Calculated properties

DFT (PBE) run on Ta2LiNaO6 in P4/mmm, No. 123 (remark: doubtful) finished: hole mass (harmonic mean over directions) = 1.794 m_e
DFT (PBEsol) run on magnesium metasilicate in C2/m, No. 12, +2.25% uniaxial strain along [010], other dimensions held finished: electron effective mass = 0.41 m_e
EAM (force field) run on Mo in Im-3m finished: bulk modulus = 261 GPa [experiment: bulk modulus = 261.2 GPa (bcc, polycrystal, 298 K)]
r²SCAN+rVV10 run on α-germanium telluride finished: formation energy = -0.05 eV/atom [experiment: formation enthalpy = -33.5 kJ/mol]
DFT-LDA run on AlScB2N4 in P3m1, No. 156 finished: calculated smallest direct gap = 1.342 eV
DFT (PBEsol) run on zirconium titanate in Pmma, No. 51 finished: lattice constant a = 3.893 Å, lattice constant b = 3.879 Å, lattice constant c = 10.15 Å, density = 4.401 g/cm³, mean distance to the nearest neighbour = 1.982 Å, shortest distance from Zr to its first shell of neighbours = 2.022 Å [experiment: ZrTiO4 (orthorhombic, Pbcn): density = 5.15 g/cm³ (theoretical density from unit cell)]
r2SCAN meta-GGA run on ZrHf3N4 in Imm2, No. 44 finished: lattice constant a = 3.147 Å, lattice constant b = 10.86 Å, lattice constant c = 5.453 Å, density = 12.17 g/cm³, mean distance to the nearest neighbour = 2.256 Å
DFT (PBEsol) run on Ti3VSi4 in Pmmm, No. 47, +1% biaxial strain in the (001) plane finished: volume = 13.9 Å³/atom
optB86b-vdW run on HfTiTaN3 in P3m1 (remark: doubtful: it includes the strain energy of another functional's geometry) finished: formation energy = -1.67 eV/atom
rev-vdW-DF2 run on BiK4SbO5 in Amm2, No. 38 finished: formation energy = -1.47 eV/atom
MACE-MPA-0 (machine-learned potential) run on rutile-type silica, +2.4% uniaxial strain along [110], other dimensions held finished: energy relative to the unstrained cell = 7.749 meV/atom, uniaxial stress, positive in tension = 12.22 GPa
DFT (PBE) run on AlB2-type titanium diboride, at 4 GPa (remark: without LO-TO splitting) finished: highest zone-center phonon = 898 cm-1
PBE+U run on GdSiNO2 in P63/mcm, No. 193 finished: lattice constant a = 7.185 Å, lattice constant c = 9.444 Å
HSE06 hybrid DFT run on BiScSTe2, sheet, +2% biaxial strain in its plane (remark: doubtful) finished: electron affinity = 5.09 eV
PET-OMAD-S (machine-learned potential) run on Pb2Li7 in Cmmm, No. 65 (remark: without LO-TO splitting) finished: highest zone-center phonon = 360 cm-1
DFT (PBEsol) run on PtFeB2 in Imma, No. 74 finished: magnetic moment = 0.17 μB/atom
DFT (PBEsol) run on Ge3SiO8 in R-3, No. 148, on the lattice of Sn3SiO8 finished: mean distance to the nearest neighbour = 1.950 Å, mean distance from the Ge site to its 6 nearest neighbours = 2.060 Å
DFT (PBEsol) run on Ti3ZrSi4 in Pm, No. 6 finished: formation energy = -0.88 eV/atom
HSE06@PBE run on GaIn3P4 in Amm2, No. 38, +1.5% biaxial strain in the (001) plane finished: calculated smallest direct gap = 1.202 eV [experiment: In0.75Ga0.25P (P63mc): band gap = 1.6 eV (nanostructure, 10 K, photoluminescence assigned to band-to-band emission)]
PBE+U run on Ni4MgSr3O8 in Pmmm, No. 47 finished: largest spin moment on one atom = 1.720 μB
PET-OMat-S (machine-learned potential) run on NiAs-type manganese selenide in P63/mmc, No. 194, +1% uniaxial strain along [1-100] finished: lowest optical phonon at the zone centre (negative if imaginary) = 125.4 cm⁻¹
DFT-LDA run on MnTiSr2O6 in Fm-3m, No. 225 finished: calculated band gap = 0.43 eV
DFT (PBE) run on indium monoselenide, freestanding sheet, +0.5% biaxial strain in its plane finished: ionization potential = 5.92 eV
DFT (PBEsol) run on CdZn3S3Se in R3m, -1.5% uniaxial strain along [0001] finished: lowest optical phonon at the zone centre (negative if imaginary) = 59.55 cm⁻¹, mean electronic relative permittivity = 6.506, long-wavelength refractive index (mean over directions) = 2.551